Computed values

At the r2SCAN level, a (10-10)-oriented surface of Ba8 Ca2 O25 V6 [P3] (remark: perhaps lowered by a distortion) shows a surface energy per unit area of 0.65 J m-2.
According to r2SCAN, H at an interstitial site in B1 Ni4 Sr1 [Pnma] has an E_b of one added H atom of 0.37 eV, an excess volume of the cell with one added H atom over the pristine cell of 3.6 Å^3 and a M_tot(host cell + one H atom) − M_tot(host cell) of 0.00 μ_B.
According to r2SCAN+U+rVV10, O12 P3 Ti1 V1 [R-3] has a calculated density of 2.96 g/cm³ and an energy relative to competing phases of 33 meV atom⁻¹.
At the r2SCAN level, LaNi2P2 [I4/mmm] shows an atomic volume of 15.4 Å³ per atom. In experiments on it, the volume is 15.47 Å³/atom (diffraction).